First-principles data

With HSE06, we obtain for Mg₃Cd₂HgTe₆ in Cm a theoretical largest eigenvalue gap in the neighborhood of the Fermi level of 1.759 eV and a theoretical occupied-unoccupied gap of 1.759 eV.
With MS1, we obtain for Pt₃CdO₆ in Cmmm a theoretical largest eigenvalue gap in the neighborhood of the Fermi level of 0.203 eV and a theoretical occupied-unoccupied gap of 0.203 eV.
Calculations on NbWGeSi₃ in P4mm with LDA yield a density of states N(E) averaged over approximately EF ± 0.4 eV of 0.259 states/eV per atom.
With HSE06, we obtain for the (100) surface of CaIr2SiGe in P4/nmm (8.3 Å film) an electron work function of 4.16 eV.
With r²SCAN+rVV10, we obtain for a nanosheet of PbSnS₂ in P2₁/c (1 layer) a mean nearest-neighbor separation of 2.611 Å, a thickness between the outermost atoms of 2.949 Å, an a-axis length of 5.915 Å and a unit cell dimension b of 5.919 Å.
With PET-OMat-S (machine-learned potential), we obtain for a substitutional Ba impurity at the K site (Ba_K) (site 1 of 2) in K₂ScTlCl₆ in R3 (1 in 8) a substitutional energy of -1.26 eV.
With PET-OMat-S (machine-learned potential), we obtain for TiNiPdSiGe in Imm2 an enthalpy of mixing ΔH_mix from the I4mm end members TiNi₂SiGe and TiPd₂SiGe of 22.83 meV/atom.
Calculations on the (112̄0) facet of Nb₄V₂Mo₃ in P3̄m1 (9.0 Å film) with TM (remark: doubtful) yield a density of states N(E) averaged over approximately EF ± 0.2 eV of 1.115 states/eV per atom.
Calculations on a substitutional C impurity at the N site (C_N) in BZrN₂Cl in I4̄m2 (1 in 10) with r²SCAN+rVV10 yield a total spin magnetic moment of the cell of 1 μ_B and a largest atomic spin magnetic moment of 0.342 μ_B.
With HSE12s, we obtain for Zn₂Ag₃ in C2/m a theoretical band gap Eg of 0.00 eV.
With r²SCAN+rVV10, we obtain for the (001) facet of FeRh₂Al₈ in Immm (5.3 Å film) (remark: not the ground state) a density of states N(E) averaged over approximately EF ± 0.2 eV of 0.421 states/eV per atom and a largest atomic spin magnetic moment of 1.718 μ_B.
Calculations on a (110) surface slab of iron tetraphosphide (about 9 Å thick) with mBEEF yield a VBM depth below vacuum of 5.79 eV.
With rMS-RPBEl, we obtain for Ga₆S₆Te₂Se in C2/m (remark: doubtful: it includes the strain energy of another functional's geometry) an enthalpy of mixing ΔH_mix from the R3̄m end members Ga₂S₂Te and Ga₂S₂Se of 9.104 meV/atom.
With r2SCAN, we obtain for TbIr2Ge2 in P4/nmm a density of states N(E) averaged over approximately EF ± 0.2 eV of 0.495 states/eV per atom, a spin polarisation in the vicinity of the Fermi level of -8.40 % and a largest atomic spin magnetic moment of 5.837 μ_B.
Calculations on a substitutional W impurity at the Ti site (W_Ti) (site 1 of 2) in Ni3Ti-type TiPt₃ (1 in 8) with PBEsol yield a substitutional energy of 2.71 eV.
With HSE06, we obtain for neutral interstitial He (Heᵢ) in K₂PdTe₂ in C2/m (35-atom cell) a theoretical largest eigenvalue gap in the neighborhood of the Fermi level of 0.921 eV and a theoretical occupied-unoccupied gap of 0.921 eV.
With HSE06, we obtain for a neutral Mg-on-Y antisite (14-fold site) in Mg2Y3Ag in P4/mmm (24-atom cell) a density of states N(E) averaged over approximately EF ± 0.4 eV of 0.668 states/eV per atom.
With r²SCAN+D3(BJ), we obtain for AgNCO in P21/m an a-axis length of 3.693 Å, a unit cell dimension b of 5.825 Å and a c-axis lattice parameter of 5.767 Å. Experimentally, it has a = 5.474, b = 6.378, c = 3.417 Å (neutron powder diffraction, on the paper's own axes).
With r²SCAN+D3(BJ), we obtain for a neutral V vacancy in TiVSi4 in C2/m (36-atom cell) a density of states N(E) averaged over approximately EF ± 0.4 eV of 0.339 states/eV per atom.
Calculations on RbAuS2 in P4/mbm with rev-vdW-DF2 (remark: doubtful) yield a reciprocal of the direction-averaged inverse hole effective mass of 0.958 m0.
With PBEsol, we obtain for Si₅C₃Sn₂ in Cm a cell volume per atom of 16.0 Å³ per atom.
Calculations on the (110) facet of lanthanum dititanate in C2/m (5.8 Å film) with vdW-DF-cx yield a conduction band minimum below the vacuum level of 2.03 eV.
Calculations on a substitutional Mg impurity at the In site (Mg_In) in In₂Ga₂AlAs₅ in I4̄m2 (1 in 6) with r²SCAN+rVV10 yield a theoretical largest eigenvalue gap in the neighborhood of the Fermi level of 0.889 eV and a theoretical occupied-unoccupied gap of 0.000 eV.
Calculations on a nanosheet of Pt₃S₂TeSe₃ with PBEsol yield a formation energy from the elements of -0.36 eV/atom.